We ran r2SCAN+rVV10 on the PdNi$_{5}$(10$\bar{1}$0) surface [P$\bar{3}$m1, trigonal] (11.0 Å film) (remark: doubtful: it includes the strain energy of another functional's geometry) and found that its specific surface energy is 2.34 J/m^2. When BaAuGa [P2$_{1}$3, cubic] is calculated with DFT-PBEsol, the polycrystalline Poisson's ratio ν (Hill average) is 0.362, the longitudinal acoustic velocity (polycrystalline average) is 3.005 km s⁻¹, the transverse sound velocity v$_{t}$ of the polycrystalline aggregate is 1.399 km s⁻¹ and the Θ$_{D}$ (elastic) is 155.6 K. When IrRh [Pmmn, orthorhombic] is calculated with r2SCAN+SOC, the computed VBM–CBM gap is 0.00 eV. We ran DFT-HSE06 on the In$_{2}$Al$_{2}$P$_{3}$As(11$\bar{2}$0) surface [P3m1, trigonal] (6.1 Å film) and found that its conduction band minimum below the vacuum level is 4.14 eV. We ran r2SCAN+rVV10 on Sc$_{8}$P$_{4}$Se$_{3}$S [Fmm2, orthorhombic] and found that its density of electronic states g(E) within roughly 0.4 eV on either side of the Fermi level is 0.367 states/eV per atom. When La$_{2}$Sc$_{4}$Ge$_{3}$O$_{2}$ [I4/mmm, tetragonal] is calculated with DFT-r2SCAN, the average volume per atom is 20.2 Å^3/atom. When TiNb$_{2}$WC$_{2}$ [Pm, monoclinic] is calculated with rev-vdW-DF2, the density of electronic states g(E) within roughly 0.4 eV on either side of the Fermi level is 0.537 states/eV per atom. We ran DFT-PBEsol on the Hf$_{4}$VC$_{5}$(001) surface [I4/mmm, tetragonal] (11.2 Å film) and found that its work function is 4.00 eV. We ran DFT-HSE06 on CoPdPt$_{2}$Cu$_{10}$ [Pm, monoclinic] (remark: doubtful: it includes the strain energy of another functional's geometry) and found that its formation energy per atom is -0.08 eV/atom. When BaSrMgGa2As4 [Cm] is calculated with DFT-r2SCAN, the density ρ is 5.078 g/cc, the average nearest-neighbor distance ⟨d$_{NN}$⟩ is 2.668 angstrom, the cell parameter a is 15.84 angstrom, the cell length b is 4.039 angstrom, the lattice parameter c is 7.433 angstrom and the angle β between the conventional lattice vectors a and c is 108.8 degrees. We ran DFT-HSE06 on Ge substituting for Sb in PdNiSb [F-43m] (1 in 8) and found that its density of electronic states g(E) within roughly 0.4 eV on either side of the Fermi level is 0.465 states/eV per atom. We ran SevenNet-l3i5 (machine-learned potential) on La4PSe2S [I4/mmm] and found that its single-crystal elastic constant C44 is 17.32 GPa, its largest normal-mode wavenumber at the simulation cell's Brillouin-zone center is 239.3 1/cm, its energy of mixing ΔE$_{mix}$ (reference states: La$_{4}$PSe$_{3}$ and La$_{4}$PS$_{3}$, both in space group I4/mmm) is 15.06 meV/atom, its polycrystalline Poisson's ratio ν (Hill average) is 0.305, its longitudinal acoustic velocity (polycrystalline average) is 4.405 km s⁻¹ and its transverse sound velocity v$_{t}$ of the polycrystalline aggregate is 2.334 km s⁻¹. We ran DFT-PBEsol on Sc4Ru2ZnGa [R-3m] and found that its bulk modulus B$_{0}$ is 122 GPa. We ran DFT-r2SCAN on the Ca$_{3}$N$_{2}$(100) surface [C2/m, monoclinic] (12.1 Å film) and found that its conduction band minimum below the vacuum level is 1.87 eV. When Hg substituting for Al in Sr3Al2Ge4 [C2/m] (1 in 6) is calculated with DFT-HSE06, the computed energy gap between occupied and unoccupied states is 0.000 eV. We ran DFT-r2SCAN on a Te-on-Si substitution (Te$_\text{Si}$) in cubic perovskite SrSiO$_{3}$ (1 in 8) and found that its computed largest gap near E$_{F}$ is 4.327 eV and its computed energy gap between occupied and unoccupied states is 4.327 eV. We ran r2SCAN+SOC on a Hf-on-Y substitution (Hf$_\text{Y}$) in Mg$_{3}$Y$_{3}$CuSi$_{2}$ [P$\bar{6}$2m, hexagonal] (1 in 9) and found that its density of electronic states g(E) within roughly 0.4 eV on either side of the Fermi level is 0.382 states/eV per atom. When the neutral Ga vacancy (V$_\text{Ga}$) in BaGaGeH [P3m1, trigonal] (36-atom cell, from the pure elements) is calculated with r2SCAN+rVV10+SOC (remark: doubtful: it includes the strain energy of another functional's geometry), the energy of formation is 3.17 eV. When Cd$_{5}$SeTe$_{4}$ [I$\bar{4}$m2, tetragonal] is calculated with Stillinger-Weber (force field), the modulus of rigidity (Hill average) is 21.51 GPa, the isotropic Young's modulus in the Voigt–Reuss–Hill (VRH) scheme is 55.60 GPa, the single-crystal elastic constant C11 is 75.19 GPa, the single-crystal elastic constant C12 is 25.02 GPa, the single-crystal elastic constant C13 is 33.39 GPa and the single-crystal elastic constant C33 is 67.29 GPa. We ran HISS on a sheet of Sn2NiF6 [P-3] (2 layers) and found that its ionization potential (IP) is 8.00 eV. When a Ni-on-Zn substitution (Ni$_\text{Zn}$) in ZnO [I4cm, tetragonal] (1 in 16) is calculated with r2SCAN+rVV10, the computed largest gap near E$_{F}$ is 0.643 eV and the computed energy gap between occupied and unoccupied states is 0.643 eV. In experiments on undoped ZnO (P63mc), the band gap is 3.37 eV (300 K). We ran DFT-PBEsol on the KAgSe(100) surface [P4/nmm, tetragonal] (13.3 Å film) and found that its specific surface energy is 0.37 J/m^2. We ran DFT-HSE06 on Zn2Si33C35 [P1] (middle pair) and found that its computed largest gap near E$_{F}$ is 1.982 eV, its computed energy gap between occupied and unoccupied states is 0.000 eV, its net magnetic moment of the simulation cell (spin only) is 4 μB and its highest spin moment of any atom is 0.353 μB. When an Au-on-Pt substitution (Au$_\text{Pt}$) in pyrite PtN$_{2}$ (1 in 8) is calculated with DFT-HSE06, the computed largest gap near E$_{F}$ is 1.191 eV and the computed energy gap between occupied and unoccupied states is 0.000 eV. When a neutral Ti-on-In antisite defect (Ti$_\text{In}$) in Ti$_{4}$ZnInN$_{2}$ [P$\bar{6}$m2, hexagonal] (32-atom cell) is calculated with DFT-r2SCAN, the density of electronic states g(E) within roughly 0.4 eV on either side of the Fermi level is 0.565 states/eV per atom. When Sc$_{2}$Rh$_{6}$B [Fm$\bar{3}$m, cubic] is calculated with r2SCAN+SOC (remark: doubtful: it includes the strain energy of another functional's geometry), the formation energy per atom is -0.82 eV/atom. We ran DFT-PBEsol on Y$_{3}$AlO [R$\bar{3}$m, rhombohedral] and found that its average volume per atom is 20.4 Å^3/atom. We ran r2SCAN+D3(BJ) on BeS [P-3m1] and found that its average volume per atom is 15.6 Å^3/atom. We ran GW (G₀W₀@r2SCAN) on a Ru-on-Ga substitution (Ru$_\text{Ga}$) in alpha-CuGaO$_{2}$ (25% Ru) and found that its computed largest gap near E$_{F}$ is 0.951 eV and its computed energy gap between occupied and unoccupied states is 0.951 eV. As measured, undoped CuGaO2 (R-3m) has a band gap of 2.55 eV (powder, optical absorption). We ran DFT-r2SCAN on a neutral Sr-on-Pd antisite defect (Sr$_\text{Pd}$) (7-fold site) in Sr$_{3}$Pd$_{8}$Au [C2/m, monoclinic] (36-atom cell) and found that its density of electronic states g(E) within roughly 0.4 eV on either side of the Fermi level is 0.453 states/eV per atom. We ran r2SCAN+D3(BJ) on a neutral Se-on-Ge antisite defect (Se$_\text{Ge}$) in SnGeS$_{2}$Se$_{2}$ [P3m1, trigonal] (24-atom cell, from the pure elements) and found that its energy of formation is 1.20 eV. When a Mg-on-In substitution (Mg$_\text{In}$) (site 2 of 3) in In$_{5}$AlP$_{6}$ [Pmm2, orthorhombic] (1 in 10) is calculated with DFT-r2SCAN, the substitution energy E$_{sub}$ is 0.33 eV.